First-principles data

formula & space group & system & lab value & method & remark & result \\
\hline
K₂BaGeO₄ & #82 & - & - & PBEsol & - & mean electron mass 0.44 m_e \\
BaPbSn₂O₆ & #125 & - & - & PBE & - & hole mass (harmonic mean over directions) 0.962 m_e; energy relative to the I-42m order 5.195 meV/atom \\
InB₂N₃ & #42 & - & - & rev-vdW-DF2 & - & energy of formation -0.62 eV/atom \\
diopside (CaMgSi₂O₆) & #15 & +1% equibiaxial strain in (001) & unstrained CaMgSi2O6 (C2/c): volume = 10.93 Å³/atom (10 K, diffraction) & PET-OMat-S (machine-learned potential) & - & volume 11.6 Å³/atom \\
Cs₂K₄Mn₂O₇ & #7 & - & - & PBE+U & - & net moment 0.00 μB/atom \\
alpha-Ga₄GeO₈ & #12 & - & - & PBE & - & mean distance from the Ga site to its first shell of neighbours 1.958 Å \\
Mn₆CuAlC₂ & #123 & - & - & PET-OMat-S (machine-learned potential) & - & elastic constant C44 60.36 GPa \\
4H-SiC & - & +1% equibiaxial strain in (10-10) & unstrained SiC (4H, P63mc): band gap = 3.23 eV (approximate) & GW (G0W0 from PBEsol) & - & calculated band gap 2.96 eV \\
B2 ZrRu & #221 & - & - & PBE & - & elastic constant C44 63.69 GPa; Poisson's ratio (Hill average) 0.309; longitudinal speed of sound in a polycrystal 5.617 km/s; transverse speed of sound in a polycrystal 2.952 km/s; elastic Debye temperature 379.2 K \\
GeBiSbSe₄ & #119 & - & - & MACE-MPA-0 (machine-learned potential) & - & energy of formation -0.20 eV/atom \\
CsCl-type CsAu & Pm-3m & - & - & LDA & - & hole mass (harmonic mean over directions) 0.191 m_e \\
In2GaAl3N6 & P31c & - & - & HSE06 & doubtful: it includes the strain energy of another functional's geometry & energy relative to the P31m order with 67% unlike pairs 9.477 meV/atom \\
FePtNi₂ & #166 & - & - & SevenNet-0 (machine-learned potential) & without LO-TO splitting & top optical phonon 311 cm-1 \\
MgAl₂HfO₆ & #51 & Pmma ordering, 33% unlike pairs & - & PBE & - & energy of formation -2.97 eV/atom \\
ThZn2 & P6/mmm & - & - & PBEsol & - & calculated band gap 0.00 eV \\
antifluorite K₂PtCl₆ & - & - & - & TASK & - & calculated band gap 2.36 eV \\
Co₄HfNbSi₄ & #65 & +2.4% equibiaxial strain in (010) & - & MACE-MPA-0 (machine-learned potential) & - & energy relative to the unstrained cell 12.31 meV/atom; mean in-plane stress, positive in tension 6.029 GPa \\
Sn₃Si₄C₅Ge₂ & #8 & biaxially strained by -2.4% in the (001) plane, cell otherwise fixed & - & SevenNet-0 (machine-learned potential) & - & mean in-plane stress, positive in tension -3.425 GPa \\
NiPtO₄ & - & isolated sheet, both in-plane lattice constants changed by +2% & - & PBE & - & calculated band gap 0.54 eV \\
GeSe & - & isolated sheet, uniaxially strained in-plane by +1.6%, normal to a shortest lattice vector, remaining dimensions unchanged & - & PBEsol & doubtful: the k-points may have missed a band edge, or a crossing of bands & mean electron mass 0.31 m_e \\
ordered CdS₀.₇₅Se₀.₂₅ & #156 & -0.5% equibiaxial strain in (0001) & - & PBE & - & lowest optical phonon at the zone centre (negative if imaginary) 30.67 cm⁻¹ \\
ZnGeSe₃ & - & isolated sheet & - & r2SCAN & - & density of states within about 0.2 eV of the Fermi level 0.236 states/eV per atom \\
PdCd₂ & #140 & - & - & PBE & - & calculated band gap 0.00 eV \\
ordered Ge₀.₁₂₅Si₀.₈₇₅ & #25 & - & - & LDA & - & volume 19.8 Å³/atom \\
Fe2Co3Pt3 & Fmmm & - & - & PBE & doubtful: it includes the strain energy of another functional's geometry & energy of formation -0.12 eV/atom \\
chalcopyrite LiInTe₂ & - & - & - & PBE & - & volume 33.9 Å³/atom \\
ordered Sn₀.₅Ge₀.₅Sb₂Te₄ & - & isolated sheet & - & PBE & - & electron affinity 4.24 eV \\
ordered CdS₀.₅Se₀.₅ & #156 & - & - & PBEsol & - & bulk modulus 56 GPa \\
ordered Ba₀.₅Sr₀.₅CuO₂ & #38 & uniaxial [100] strain of +1.6%, laterally clamped & - & PBEsol & - & density of states within about 0.2 eV of the Fermi level 0.185 states/eV per atom \\
Hf₂N₂O & #36 & - & - & PBE & - & energy of formation -2.16 eV/atom \\
SnPtS₄ & #156 & uniaxial [11-20] strain of -2.4%, laterally clamped & - & HSE06@PBE & doubtful: the k-points may have missed a band edge, or a crossing of bands & calculated smallest direct gap 2.157 eV \\
NbWS₄ & - & isolated sheet, both in-plane lattice constants changed by +2% & - & LDA & - & work function 6.13 eV \\